DFT results

AM05 predicts that MgYAuPb (space group F4̄3m) (-1% isotropic strain within the (001) plane) has a volume of 22.5 Å³/atom.
EAM (force field) predicts that TiNi (nitinol) (space group P4/nmm) (at 7.5 gigapascals) (remark: doubtful: it relaxed to a cell whose proportions differ from the given one's by over 8%) has a volume of 13.5 Å³/atom. When TiNi (P21/m) at ambient pressure is measured, the volume is 13.73 Å³/atom (diffraction).
r2SCAN gives MoRu2Ir2Al4 (space group P3m1) (+3% uniaxial strain along [0001]) a density of states within about 0.2 eV of the Fermi level of 0.631 states/eV per atom.
EAM (force field) gives Ta₃Ag (space group Pm3̄m) a volume of 18.0 Å³/atom.
SevenNet-0 (machine-learned potential) gives TaNb₅C₆ (space group P6̄) (+2% isotropic strain within the (0001) plane) an energy relative to the unstrained cell of 11.54 meV/atom and a mean in-plane stress, positive in tension of 7.413 GPa.
PBEsol+D3(BJ) predicts that Sn4SSe7 (space group Pm) has a calculated band gap of 0.62 eV.
PBEsol gives HfN (space group Fm-3m) (on the lattice of NbN) a density of states within about 0.2 eV of the Fermi level of 0.274 states/eV per atom.
PBEsol predicts that Zr₄VC₅ (space group R3̄m) (+0.75% isotropic strain within the (0001) plane) has a strain normal to the (0001) plane of -0.459 %.